According to rev-vdW-DF2, Si5C7 [Amm2] has an a-axis lattice constant of 6.840 Å, a lattice parameter b of 2.837 Å, a lattice parameter c of 16.36 Å, a D_calc of 2.349 g cm⁻³, an average nearest-neighbor distance ⟨dNN⟩ of 1.669 Å and a shortest C–neighbor distance in the first coordination shell of 1.437 Å.

According to PET-OMat-S (machine-learned potential), Hf2TiVO8 [C2/m] (-1.6% biaxial strain in the (001) plane) has a V/N of 11 Å^3/atom.

According to r²SCAN, Sr2SeSO2 [Cc] (remark: doubtful: it includes the strain energy of another functional's geometry) has a relative energy vs. R3m ordering of -15.26 meV atom⁻¹.

According to GGA-PBE, lithium orthotitanate [Cmcm] (uniaxial strain ε = -1% along [001]) has a distance from titanium to the furthest atom in its first coordination sphere of 1.838 Å and an average lateral strain of 0.298 %.

According to GFN1-xTB (tight binding), Pt2SSe3 [P2/m] (uniaxial strain ε = -1.5% along [010]) has a σ (uniaxial, tension positive) of -0.064 GPa.

At the r²SCAN level, an isolated sheet of palladium selenite shows an ionization potential of 5.6 eV.

At the GGA-PBEsol level, Y3Si6N11 [P4bm] (biaxially strained by +0.5% in the (001) plane) shows an out-of-plane strain ε⊥ for the (001) orientation of -0.179 %.

At the GGA-PBEsol level, Ti4Nb2C3N3 [Pm] (+1.6% biaxial strain parallel to (001), zero out-of-plane strain) shows a near-Fermi-level density of states (DOS, window half-width ≈ 0.4 eV) of 0.345 states/eV per atom, an E(ε) − E(0) of 10.27 meV atom⁻¹ and an average in-plane stress (tensile positive) of 10.17 GPa.

According to MACE-MPA-0 (machine-learned potential), KScNb2O6 [P4/mmm] (at 20 GPa) has a V/N of 12 Å^3/atom.

According to GGA-PBE, quadruple perovskite calcium copper ruthenate has a formation energy of -1.1 eV/atom.

According to DFT-LDA, GaAl4P5 [R3m] has a CBM effective mass of 0.32 m₀.

According to PET-MAD-S 1.6 (machine-learned potential), Li4AgI5 [R-3m] has a bulk modulus K of 24 GPa.

At the PBE+D3(BJ) level, antimony sulfide [R-3m] shows a wavenumber of the lowest-lying optical phonon at the Brillouin zone centre (negative if imaginary) of 56.21 cm-1.

According to GGA-PBEsol, MnSb4 [C2/m] has a near-Fermi-level density of states (DOS, window half-width ≈ 0.4 eV) of 0.619 states/eV per atom, an electron spin polarization in an energy window around EF of -29.84 % and a highest spin magnetic moment among all atomic sites of 2.265 μ_B.

At the GGA-PBEsol level, a sheet of V3Se4S2 shows an E_vac − EF of 5.1 eV.

At the r²SCAN+D3(BJ) level, Bi5Sb3Se12 [Pm] (+1.8% [100]/[010] shear strain) shows an average nearest-neighbor distance ⟨dNN⟩ of 2.724 Å, a shortest Se–neighbor distance in the first coordination shell of 2.612 Å and a distance from selenium to the furthest atom in its first coordination sphere of 3.237 Å.

At the GGA-PBEsol level, SrSnHf2O6 [Pmm2] shows a D_calc of 7.903 g cm⁻³, an average nearest-neighbor distance ⟨dNN⟩ of 2.107 Å, an a-axis lattice constant of 4.081 Å, a lattice parameter b of 5.799 Å, a lattice parameter c of 5.854 Å and an average distance from the Sn site to its first coordination shell of 2.201 Å.

According to HSE, yttrium tantalate [Cmmm] (in the ScTaO4 lattice) has a calculated band gap Eg of 4.2 eV. Measurements on unstrained YTaO4 (phase not stated) find an optical gap of 5.0 eV (luminescence excitation spectrum).

At the MACE-MPA-0 (machine-learned potential) level, Al2NiAg [R3m] shows a V/N of 15 Å^3/atom.

At the r²SCAN level, MgLa6In [P4/mmm] shows a formation energy of -0.2 eV/atom.

At the DFT-LDA level, CuAsH4 [Cmmm] shows a DOS(EF) of 0.168 states/eV per atom.

At the PW91 level, MgZnO2 [Cm] (+4.5% [001] uniaxial strain, lateral dimensions fixed) shows a CBM effective mass of 0.25 m₀.

At the CHGNet 0.3.0 (machine-learned potential) level, Li2MnF6 [P-31m] shows a V/N of 10 Å^3/atom. Experimentally, Li2MnF6 (P-3m1) has a volume of 10.44 Å³/atom (diffraction).

According to GGA-PBE, In2AsSb [P3m1] has a V/N of 33 Å^3/atom.

According to GGA-PBEsol, InAgO [Cmme] has a near-Fermi-level density of states (DOS, window half-width ≈ 0.4 eV) of 0.134 states/eV per atom and a frequency of the highest optical mode at Γ in the computed cell of 457.2 cm-1.

At the GGA-PBE level, SnSi3C2Ge2 [Pm] shows a formation energy of 0.2 eV/atom.

According to PBE+D4, indium monotelluride [P-6m2] (biaxially strained by +1.5% in the (0001) plane) has a calculated band gap Eg of 0.0 eV. In the lab, unstrained InTe (tetragonal TlSe-type, I4/mcm) shows a band gap of 0.4 eV (77 K, scanning tunnelling spectroscopy).

According to GGA-PBEsol, SiSn [R3m] (+5.4% shear strain between [1-100] and [11-20]) has a near-Fermi-level density of states (DOS, window half-width ≈ 0.2 eV) of 0.107 states/eV per atom and a stress in shear of 1.653 GPa.

At the r²SCAN level, LiMn5O7F [R3m] shows a highest spin magnetic moment among all atomic sites of 4.400 μ_B.

At the PET-OMat-S (machine-learned potential) level, barium iron tantalate [P4/mmm] (remark: not the ground state; without LO-TO splitting) shows a highest-frequency Γ mode without LO–TO splitting of 690 cm-1.

According to GGA-PBEsol, Ta2O5 [Cmmm] (+2% biaxial strain in the (100) plane) (remark: doubtful) has a CBM effective mass of 0.58 m₀.

At the GGA-PBE level, Tl2201 [I4/mmm] (biaxially strained by +2.25% in the (100) plane) shows a near-Fermi-level density of states (DOS, window half-width ≈ 0.4 eV) of 0.120 states/eV per atom, an electron spin polarization in an energy window around EF of -4.76 %, a highest spin magnetic moment among all atomic sites of 0.081 μ_B and an E(ε) − E(0) of 5.515 meV atom⁻¹.